Simulation summary

* ScAgBa₂O₄ (P4/mmm): an optimally tuned hybrid with spin-orbit coupling calculated Eg 3.7 eV
* NbTa₂YO₆ (Cm): r²SCAN mean atomic volume 13 Å^3/atom
* Sc3C4 (P4/mnc): r²SCAN maximum zone-center phonon frequency without the nonanalytic correction 1721 cm^-1, frequency of the lowest-lying optical mode 82 cm^-1, rms vibrational wavenumber 555 cm^-1
* Cd₃Li₂SiTe₃S₃ (P1), (001) surface: r²SCAN surface energy σ 0.3 J/m²
* Pt₂ZnO₅ (Pmn2₁): GGA-PBEsol shear modulus μ 67 GPa, modulus of elasticity 182 GPa
* Ru₂RbO₆ (Fd-3m): r²SCAN net magnetization 0.0 μ_B/atom
* Ge2SbAs3 (Pbam): r2SCAN+rVV10 mean atomic volume 25 Å^3/atom
* Rh₂Pb₂O₇ pyrochlore: r²SCAN net magnetization 0.0 μ_B/atom
* LiGeBS₄ (I-4): r²SCAN ε∞ (r2SCAN) 5.27
* tetraberyllium boride (I4/m): r²SCAN net magnetization 0.0 μ_B/atom
* In₃MgLiAs₄ (P-4m2), (114) surface: r2SCAN+rVV10 E_vac − E_VBM 5.0 eV
* orthorhombic molybdenum ditelluride: r2SCAN+rVV10 formation energy per atom -0.3 eV atom⁻¹; vs experiment: MoTe2 (P21/m): formation enthalpy = -84 kJ/mol (powder, 298.15 K, quoted from O'Hare and Hope)
* CaNi2Si2 (I4/mmm): r²SCAN lowest principal value of ρe-ph at 300 K from the r2SCAN functional 12.33 μΩ cm, ratio of the largest to the smallest principal resistivity calculated with r2SCAN 1.10, ρph(77 K) from Ziman's formula with r2SCAN 1.73 μΩ cm, r2SCAN relative temperature coefficient of the electron-phonon resistivity, d(ln ρ)/dT, at 300 K 0.382 % per K, Drude momentum relaxation time at T = 300 K calculated with r²SCAN 12.2 fs, unscreened plasma frequency ωp from the r²SCAN functional 5.51 eV
* GaBe₂CuTe₄ (I-42m), temperature: 300: r²SCAN highest principal lattice thermal conductivity (LTC) at 300 K from an r2SCAN phonon BTE calculation 20.51 W/(m·K), isotropic average of the lattice thermal conductivity tensor at 300 K without isotopic disorder (phonon Boltzmann equation, r2SCAN meta-GGA) 20.46 W/(m·K), r2SCAN BTE 4ph share of heat-carrying phonon scattering at T = 300 K 10.7 %, Λ at κ_cum/κL = 0.5 (r2SCAN phonon BTE, 300 K) 156.7 nm, aa component of the lattice thermal conductivity tensor at 300 K (BTE with r2SCAN force constants) 20.51 W/(m·K), κ_lat,b (300 K, BTE, r2SCAN) 20.51 W/(m·K)
* Hg₂GeTe₄ (Pc): HSE06 calculated Eg 0.8 eV; vs experiment: Hg2GeTe4 (I-4): band gap = 0.4 eV (polycrystal, Goldsmid-Sharp estimate from the measured Seebeck maximum)
* Bi₃NiCoHf₂Ca (P3m1), temperature: 300: Boltzmann equation in PET-MAD, on a structure that the potential relaxed and DFT didn't coherence (tunnelling) conductivity normalised to total κL at 300 K (BTE, MLIP force constants) 2.00 %, fractional four-phonon scattering rate Γ4/Γ_tot of heat-carrying phonons at 300 K from the Boltzmann transport equation (BTE) using an ML interatomic potential 6.0 %, mean free path above which phonons carry half of the heat at 300 K (Boltzmann transport, machine-learned potential) 46.6 nm, κ_lat (a axis, 300 K, MLIP-BTE) 4.86 W/(m·K), lattice thermal conductivity κb at 300 K from BTE calculations with an ML potential 4.86 W/(m·K), κL,c(300 K) from MLIP + phonon BTE 2.79 W/(m·K)
* GaCs₂Sb₂ (Pnma): HSE06 calculated lowest direct bandgap 1.53 eV
* CuBe4O4F (P3m1): r2SCAN+U formation energy per atom -2.7 eV atom⁻¹
* SnSrCs₂O₃ (P2₁/m): DD-r2SCANH with spin-orbit coupling DD-r2SCANH minimum direct gap minus fundamental gap 0.03 eV
* NiThSi (P6₃/mmc): r²SCAN D_calc 9.07 g/cm3, signed distance to the hull of all other phases (positive above) 12 meV per atom, E_coh per atom 5.91 eV atom⁻¹, Fermi-level density of states 0.71 per eV per atom
* alpha-zirconium (P6₃/mmc): isotropic Eliashberg theory in r2SCAN isotropic Eliashberg Tc 1.4 K; vs experiment: superconducting temperature = 0.55 K (zero field)
* NbSc₂C₃ (Immm), (130) surface: r²SCAN surface energy σ 1.5 J/m²
* SnMnGeO₆ (P-31c): r2SCAN+U shear modulus μ 126 GPa, modulus of elasticity 319 GPa
* BN (P63mc), temperature: 300, grain: 20: Boltzmann equation in PET-MAD, on a structure that the potential relaxed and DFT didn't direction-averaged κL for 20 nm grains at 300 K from the phonon BTE with an MLIP 12.33 W/(m·K)
* Be₂PN₃ (Cmc2₁), temperature: 300: HSE06 lattice thermal conductivity along the c axis at 300 K (BTE, HSE06) 143.72 W/(m·K)
* Be₂MnAs₂ (P-3m1): r²SCAN D_calc 4.74 g/cm3, E_coh per atom 3.57 eV atom⁻¹, Fermi-level density of states 0.014 per eV per atom
* Ni₂FeGd (R-3m): r²SCAN bulk modulus B0 124 GPa
* CdRaSiS₄ (Ama2): r2SCAN+rVV10 hydrostatic piezoelectric coefficient dh 5.3 pC/N, minimum principal strain per unit electric field along the polar axis -1.5 pC/N, max. piezoelectric shear coefficient d_shear 10.0 pC/N, maximum thickness-shear mode (TSM) coupling k² 2.8 %
* GaRbO₂ (Pbca): HSE06 calculated Eg 4.9 eV
* AlGe₂P (R3m), temperature: 300: HSE06 κph at 300 K along the most thermally conductive direction, from the BTE at the HSE06 level 55.58 W/(m·K), average lattice thermal conductivity without isotope scattering at 300 K from the Boltzmann transport equation using HSE06 55.02 W/(m·K), relative weight of the four-phonon channel in the scattering of phonons that carry heat, from HSE06-based Boltzmann transport at 300 K 6.9 %, phonon MFP at 50% of cumulative κL at 300 K from the HSE06 Boltzmann transport equation 169.6 nm, lattice thermal conductivity κa at 300 K (Boltzmann transport, HSE06 hybrid functional) 55.58 W/(m·K), bb component of the lattice thermal conductivity tensor at 300 K (BTE with HSE06 force constants) 55.58 W/(m·K)
* ZrNb8 (P-31m), (3-1-21) surface: r²SCAN surface energy σ 2.2 J/m²
* YBC5 (Amm2), spin-orbit: if heavy: r²SCAN electrical resistivity due to phonon scattering at 300 K in the direction of highest conductivity (r²SCAN plus any spin-orbit coupling correction) 16.47 μΩ cm, r2SCAN electrical resistivity anisotropy ratio (max/min, including any SOC correction) 2.24, phonon-limited resistivity at 77 K from the Ziman formula (r2SCAN, including any spin-orbit correction) 1.93 μΩ cm, temperature coefficient of the phonon-limited resistivity at 300 K (r2SCAN, with any spin-orbit correction) 0.472 % per K, r2SCAN Drude scattering time τ of electrons at 300 K, including any SOC correction 17.2 fs, plasma energy ħω_p calculated with r2SCAN, including any SOC shift 3.33 eV